First-principles data

LDA run on orthorhombic ordered Ga0.2Al0.8P (Imm2) finished: bulk modulus = 89 GPa
PBEsol run on BaCaNb2O6 (P4/mmm) finished: bulk modulus = 189 GPa
MACE-MPA-0 (machine-learned potential) run on TaNb3P4 (Pmm2) finished: bulk modulus = 208 GPa
SevenNet-l3i5+D3(BJ) (machine-learned potential) run on monoclinic Sc3Ga2AlN6 (Cm) finished: bulk modulus = 149 GPa
rigid-ion Morse (force field) run on MgZnSn2O6 (Cm) finished: bulk modulus = 91 GPa
MACE-MPA-0 (machine-learned potential) run on orthorhombic HfGeO4 (Pmmm) finished: bulk modulus = 190 GPa [experimental value: HfGeO4 (I41/a): bulk modulus 242 GPa (high-pressure angle-dispersive powder X-ray diffraction)]
PET-OMat-S (machine-learned potential) run on trigonal Ru2Ir5Co5 (P3m1) finished: bulk modulus = 241 GPa
PET-OMat-S (machine-learned potential) run on tetragonal GeHf5N8 (I-4) (remark: doubtful: the cell is unstable against strain in DFT) finished: bulk modulus = 106 GPa
PBEsol run on cubic ordered Hf0.25Zr0.75N (Pm-3m) finished: bulk modulus = 274 GPa
PET-OMat-S (machine-learned potential) run on tetragonal TaMoO4 (P-421m) (remark: doubtful: it relaxed to a cell whose proportions differ from the given one's by over 8%) finished: bulk modulus = 204 GPa
WC run on rock salt ZrC finished: bulk modulus = 238 GPa [experimental value: bulk modulus 226 GPa (initial value from lattice parameter compression, shock-based marker pressure scale, high-pressure X-ray diffraction)]
PBEsol run on hexagonal WN (P63mc) finished: bulk modulus = 321 GPa [experimental value: WN (P-6m2): bulk modulus 383 GPa]
PET-OMat-S (machine-learned potential) run on orthorhombic ZrNbAg2 (Amm2) finished: bulk modulus = 119 GPa
SevenNet-0 (machine-learned potential) run on rhombohedral ScGaAl2O6 (R3) finished: bulk modulus = 198 GPa
PBEsol run on trigonal ordered AlP0.5As0.5 (P3m1) finished: bulk modulus = 79 GPa
SevenNet-0 (machine-learned potential) run on orthorhombic ordered Zr0.25Hf0.75O2 (Immm) finished: bulk modulus = 192 GPa